| Compound | Symmetry | System | Functional | Remark | Result | lab value |
|---|---|---|---|---|---|---|
| Hf2W10Mo9C21 | P31m | close pair | r2SCAN | - | unit-cell edge length a 5.086 Å; unit-cell parameter c 19.85 Å; d_min(Hf–Hf) 2.895 Å | - |
| Ba1 Se4 Sn2 Sr1 | P2/m | Bi dopant on a Se site (Bi_Se) (next to 1 Ba, 3 Sn and 2 Sr), 1 in 16 | PBEsol | - | unit-cell edge length a 7.604 Å; lattice parameter b 4.407 Å; unit-cell parameter c 7.593 Å; ⟨d_NN⟩ (dopant site, 6-fold coordination) 3.201 Å; lattice volume change on a per-atom basis 1.125 % | - |
| C1 O2 Ti6 | P-31m | - | r2SCAN | - | unit-cell edge length a 5.192 Å; unit-cell parameter c 4.792 Å | - |
| Ge2 Na1 Pd3 | Imma | Pt dopant on a Pd site (Pt_Pd) (site 2 of 2), 1 in 18 | r2SCAN | - | unit-cell edge length a 7.281 Å; lattice parameter b 10.02 Å; unit-cell parameter c 5.815 Å; ⟨d_NN⟩ (dopant site, 4-fold coordination) 2.512 Å; lattice volume change on a per-atom basis 0.154 % | - |
| manganese monotelluride | I-4m2 | Sb dopant on a Te site (Sb_Te), 1 in 16 | PBEsol | - | unit-cell edge length a 4.351 Å; unit-cell parameter c 6.072 Å; ⟨d_NN⟩ (dopant site, 4-fold coordination) 2.641 Å; lattice volume change on a per-atom basis -0.552 % | - |
| Ge2 Hf2 Pd1 Pt1 | Cm | - | HSE06 | - | unit-cell edge length a 7.470 Å; lattice parameter b 4.314 Å; unit-cell parameter c 7.468 Å; crystal density 11.76 g/cm³; mean nearest-neighbour distance 2.633 Å; average bond length from Pd to its 8 closest atoms 2.636 Å | - |
| Au12 Cu1 In3 | Amm2 | - | r2SCAN | - | unit-cell edge length a 4.716 Å; lattice parameter b 11.58 Å; unit-cell parameter c 10.45 Å | - |
| Bi2 Fe1 Sc3 Zr3 | P-62m | - | r2SCAN | - | unit-cell edge length a 7.891 Å; unit-cell parameter c 3.769 Å | - |
| MoSi2-type Ti2Pd | - | Bi dopant on a Pd site (Bi_Pd), 1 in 9 | r2SCAN | - | unit-cell edge length a 3.140 Å; unit-cell parameter c 9.962 Å; ⟨d_NN⟩ (dopant site, 8-fold coordination) 2.823 Å; lattice volume change on a per-atom basis 2.757 % | - |
| rubidium hexafluororuthenate(V) | - | thin (11-20)-oriented layer, about 8 Å thick | PBEsol | - | unit-cell edge length a 5.160 Å; lattice parameter b 6.784 Å; mean nearest-neighbour distance 1.997 Å; separation of the outermost nuclei along the surface normal 6.644 Å | - |
| distrontium stannate | P4_2/ncm | Pd dopant on a Sn site (Pd_Sn), 1 in 4 | HSE06 | - | unit-cell edge length a 5.713 Å; unit-cell parameter c 12.46 Å; ⟨d_NN⟩ (dopant site, 6-fold coordination) 2.000 Å; lattice volume change on a per-atom basis -2.065 % | - |
| C4 Nb2 Ti3 | C2/m | B dopant on a C site (B_C) (next to 1 Nb and 5 Ti), 1 in 12 | r2SCAN | - | unit-cell edge length a 10.26 Å; lattice parameter b 3.122 Å; unit-cell parameter c 7.561 Å; ⟨d_NN⟩ (dopant site, 6-fold coordination) 2.208 Å; lattice volume change on a per-atom basis 0.932 % | - |
| Au1 Ta3 | P4/mmm | - | r2SCAN | - | unit-cell edge length a 3.376 Å; unit-cell parameter c 6.244 Å; crystal density 17.26 g/cm³; mean nearest-neighbour distance 2.838 Å; shortest interatomic distance 2.824 Å | - |
| hexagonal Laves phase Be2W | - | - | r2SCAN | - | unit-cell edge length a 4.441 Å; unit-cell parameter c 7.304 Å | a = 4.446, c = 7.289 Å (MgZn2 type (C14), X-ray diffraction) |
| N3 Si1 Ti4 | P6_3/mmc | Sn dopant on a Si site (Sn_Si), 25% Sn | r2SCAN | - | unit-cell edge length a 3.009 Å; unit-cell parameter c 22.79 Å; ⟨d_NN⟩ (dopant site, 12-fold coordination) 2.966 Å; lattice volume change on a per-atom basis 2.122 % | - |
| Ba2 Fe1 O6 Ru1 | Fm-3m | Os dopant on a Fe site (Os_Fe), 1 in 4 | PBEsol | not the ground state | unit-cell edge length a 7.943 Å; ⟨d_NN⟩ (dopant site, 6-fold coordination) 1.962 Å; lattice volume change on a per-atom basis 0.178 % | - |
| chalcostibite copper antimony disulphide | Pnma | C dopant on a S site (C_S) (3-fold site), 6.25% C | r2SCAN | - | unit-cell edge length a 6.061 Å; lattice parameter b 3.755 Å; unit-cell parameter c 14.50 Å | - |
| Ba3 Fe1 N3 | P6_3/m | - | PBEsol | - | unit-cell edge length a 7.906 Å; unit-cell parameter c 5.528 Å | - |
| MgPt7 | Fm-3m | Ag substituting for Pt (next to 12 Pt), 1 in 28 | r2SCAN | - | unit-cell edge length a 7.878 Å; ⟨d_NN⟩ (dopant site, 12-fold coordination) 2.800 Å; lattice volume change on a per-atom basis 0.385 % | - |
| TaNi3Al2 | P4/mmm | - | r2SCAN | - | unit-cell edge length a 2.832 Å; unit-cell parameter c 9.332 Å; crystal density 9.121 g/cm³; mean nearest-neighbour distance 2.490 Å; average bond length from Ni to its 8 closest atoms 2.540 Å | - |
| Cs2 I4 Te1 | I4/mmm | - | r2SCAN | - | unit-cell edge length a 8.622 Å; unit-cell parameter c 10.18 Å | - |
| Cd3 Ga2 Hf1 O8 | P1 | - | r2SCAN | - | unit-cell edge length a 3.349 Å; lattice parameter b 6.001 Å; unit-cell parameter c 9.159 Å | - |
| RhTeBr | - | sheet | HSE06 | - | unit-cell edge length a 3.728 Å; lattice parameter b 6.754 Å; separation of the outermost nuclei along the surface normal 2.900 Å | - |
| Nb5Si3 | Fmmm | Cu substituting for Si (site 1 of 3), 1 in 12 | r2SCAN | - | unit-cell edge length a 9.323 Å; lattice parameter b 9.325 Å; unit-cell parameter c 11.86 Å; ⟨d_NN⟩ (dopant site, 10-fold coordination) 2.787 Å; lattice volume change on a per-atom basis 0.048 % | - |
| Cs2TaSBr5 | I4mm | I substituting for Br (site 2 of 2), 1 in 20 | r2SCAN | - | unit-cell edge length a 7.574 Å; unit-cell parameter c 11.18 Å; average nearest-neighbor distance at the doped site 2.810 Å; lattice volume change on a per-atom basis 1.293 % | - |
| tritin octafluoride | P2_1/c | - | r2SCAN+rVV10 | - | unit-cell edge length a 5.045 Å; lattice parameter b 5.278 Å; unit-cell parameter c 13.37 Å | a = 5.215, b = 5.321 Å (single crystal, single-crystal X-ray diffraction, on the paper's own axes) |
| calcium wolframate | I4_1/a | Hf dopant on a Ca site (Hf_Ca), 25% Hf | r2SCAN | - | unit-cell edge length a 5.131 Å; ⟨d_NN⟩ (dopant site, 8-fold coordination) 2.210 Å | - |
| Ru2FeAl | P4/mmm | - | r2SCAN | - | unit-cell edge length a 4.183 Å; unit-cell parameter c 2.980 Å | - |
| Fe1 Pt3 | P4/mmm | Ga dopant on a Pt site (Ga_Pt) (site 2 of 2), 1 in 24 | r2SCAN | - | unit-cell edge length a 3.914 Å; unit-cell parameter c 3.818 Å; ⟨d_NN⟩ (dopant site, 12-fold coordination) 2.733 Å; lattice volume change on a per-atom basis -0.181 % | - |
| Ni4 Pd1 Sc1 | F-43m | Y dopant on a Sc site (Y_Sc), 1 in 4 | r2SCAN | - | unit-cell edge length a 6.746 Å; ⟨d_NN⟩ (dopant site, 16-fold coordination) 2.862 Å; lattice volume change on a per-atom basis 1.803 % | - |
| Al3 Cu2 | P-3m1 | Na dopant on an Al site (Na_Al) (11-fold site), 1 in 27 | r2SCAN | - | unit-cell edge length a 4.120 Å; unit-cell parameter c 5.001 Å; ⟨d_NN⟩ (dopant site, 11-fold coordination) 2.804 Å; lattice volume change on a per-atom basis 1.039 % | - |
| Pb7S2Te5 | P-1 | In substituting for Pb (next to 3 S and 3 Te), 1 in 14 | r2SCAN | - | unit-cell edge length a 4.492 Å; lattice parameter b 10.05 Å; unit-cell parameter c 11.00 Å; ⟨d_NN⟩ (dopant site, 6-fold coordination) 3.037 Å; lattice volume change on a per-atom basis -0.968 % | - |